r²SCANh predicts that Li5NbO5 [C2/m] has a calculated minimum direct band gap of 4.59 eV, a crystallographic density D<sub>x</sub> of 3.27 g/cc and an energy relative to competing phases of 10 meV per atom.

HSE06 predicts that AgCuAl<sub>2</sub>S<sub>4</sub> [I-42m] has a calculated minimum direct band gap of 2.62 eV.

HSE06 predicts that Sr<sub>3</sub>Bi<sub>2</sub>O [Pbam] has a calculated minimum direct band gap of 0.28 eV.

HSE06 predicts that Ba2Zn2ClF7 [P21/m] has a calculated minimum direct band gap of 6.39 eV.

r²SCANh gives NaZnAsO4 [P63] a calculated minimum direct band gap of 4.68 eV, a calculated E<sub>g</sub>^SOC of 4.68 eV, a crystallographic density D<sub>x</sub> of 3.97 g/cc and an energy relative to competing phases of -34 meV per atom.

HSE06 gives Al<sub>2</sub>TeSe<sub>2</sub> [I4<sub>1</sub>md] a calculated minimum direct band gap of 3.40 eV and a calculated E<sub>g</sub>^SOC of 3.14 eV.

HSE06 gives Pb<sub>4</sub>La<sub>2</sub>O<sub>7</sub> [P-1] a calculated minimum direct band gap of 3.49 eV, a calculated E<sub>g</sub>^SOC of 3.33 eV, a crystallographic density D<sub>x</sub> of 7.38 g/cc and an energy relative to competing phases of -31 meV per atom.

HSE06 gives Cu2ZnSnSe2S2 [Pmn21] a calculated minimum direct band gap of 1.05 eV.

r²SCAN+D4 predicts that Nb2PS10 [P21212] has a calculated minimum direct band gap of 1.75 eV.

HSE06 gives ZnIn3AsSe4 [P1] a calculated minimum direct band gap of 1.67 eV, a crystallographic density D<sub>x</sub> of 5.22 g/cc and an energy relative to competing phases of 5 meV per atom.

HSE06 gives eulytite (Bi<sub>4</sub>Si<sub>3</sub>O<sub>12</sub>) a calculated minimum direct band gap of 5.40 eV and a calculated E<sub>g</sub>^SOC of 4.72 eV. Measurements on it find an optical gap of 4.35 eV (single crystal, transmission cut-off wavelength).

HSE06 gives AgZn<sub>2</sub>AlO<sub>4</sub> [I-42m] a calculated minimum direct band gap of 2.38 eV, a calculated E<sub>g</sub>^SOC of 1.86 eV, a crystallographic density D<sub>x</sub> of 5.59 g/cc and an energy relative to competing phases of 87 meV per atom.

HSEsol predicts that Na<sub>2</sub>CdSnS<sub>4</sub> [I-4] has a calculated minimum direct band gap of 3.00 eV, a calculated E<sub>g</sub>^SOC of 3.00 eV, a crystallographic density D<sub>x</sub> of 3.22 g/cc and an energy relative to competing phases of 27 meV per atom.

HSE06 predicts that Ca<sub>2</sub>Bi<sub>10</sub>O<sub>17</sub> [P1] has a calculated minimum direct band gap of 3.51 eV and a calculated E<sub>g</sub>^SOC of 3.26 eV.

r²SCAN+U gives orthorhombic SmCrO<sub>3</sub> (remark: 4f levels left out) a calculated minimum direct band gap of 3.01 eV and a calculated E<sub>g</sub>^SOC of 2.94 eV.

HSE06 gives BiGaTeO<sub>6</sub> [P312] a calculated minimum direct band gap of 3.83 eV, a calculated E<sub>g</sub>^SOC of 3.02 eV, a crystallographic density D<sub>x</sub> of 7.24 g/cc and an energy relative to competing phases of -34 meV per atom. As measured, it has a band gap of 3.49 eV (298 K, UV-vis diffuse reflectance).

HSE06 gives Rb4CdCl6 [R-3c] a calculated minimum direct band gap of 5.47 eV.

HSE06 predicts that Al<sub>2</sub>GeSe [I-42d] has a calculated minimum direct band gap of 2.01 eV, a calculated E<sub>g</sub>^SOC of 1.80 eV, a crystallographic density D<sub>x</sub> of 3.59 g/cc and an energy relative to competing phases of 13 meV per atom.

HSE06 gives Ag<sub>3</sub>SbSe<sub>4</sub> [Pmn2<sub>1</sub>] a calculated minimum direct band gap of 0.87 eV and a calculated E<sub>g</sub>^SOC of 0.84 eV.

HSE06 predicts that LiAgGa<sub>2</sub>S<sub>4</sub> [I-4] has a calculated minimum direct band gap of 3.20 eV, a crystallographic density D<sub>x</sub> of 3.80 g/cc and an energy relative to competing phases of -1 meV per atom.

r²SCAN+U gives SrMgNi(PO<sub>4</sub>)<sub>2</sub> [P-1] a calculated minimum direct band gap of 4.13 eV and a calculated E<sub>g</sub>^SOC of 4.13 eV.

HSE06 gives MgZn<sub>2</sub>Te<sub>3</sub> [Cc] a calculated minimum direct band gap of 2.48 eV, a crystallographic density D<sub>x</sub> of 4.87 g/cc and an energy relative to competing phases of 11 meV per atom.

r²SCAN+U predicts that TiVO<sub>4</sub> [Amm2] has a calculated minimum direct band gap of 1.29 eV.

HSE06 gives InSbTe<sub>3</sub> [R3m] a calculated minimum direct band gap of 1.26 eV and a calculated E<sub>g</sub>^SOC of 0.58 eV.

HSE06 gives Ca<sub>2</sub>Ti<sub>3</sub>O<sub>8</sub> [C2/m] a calculated minimum direct band gap of 4.63 eV.

HSE06 predicts that SrBiS<sub>2</sub>F [P4/nmm] has a calculated minimum direct band gap of 1.22 eV. In the lab, it shows an optical gap of 1.07 eV (at an unstated temperature, by optical absorption, on a powder).

r²SCAN+U predicts that RbO<sub>3</sub> [P2<sub>1</sub>/c] has a calculated minimum direct band gap of 1.69 eV.

HSE06 predicts that VO<sub>2</sub>(B) has a calculated minimum direct band gap of 1.36 eV.

r2SCAN gives Sc<sub>2</sub>IrO<sub>6</sub> [P4<sub>2</sub>/mnm] a calculated minimum direct band gap of 0.40 eV.

r²SCAN+U predicts that RbMoO(PO<sub>4</sub>)Cl [P4/nmm] has a calculated minimum direct band gap of 2.33 eV and a calculated E<sub>g</sub>^SOC of 2.31 eV.

HSE06 predicts that ordered GeSe<sub>0.5</sub>S<sub>0.5</sub> [P-1] has a calculated minimum direct band gap of 1.54 eV. Measurements on GeSe0.5S0.5 (alloy, Pnma) find a smallest direct gap of 1.38 eV (polarised absorption and photoreflectance).

HSEsol predicts that Ag<sub>2</sub>CdSiTe<sub>3</sub>S [Cm] has a calculated minimum direct band gap of 1.20 eV, a calculated E<sub>g</sub>^SOC of 1.09 eV, a crystallographic density D<sub>x</sub> of 5.73 g/cc and an energy relative to competing phases of 57 meV per atom.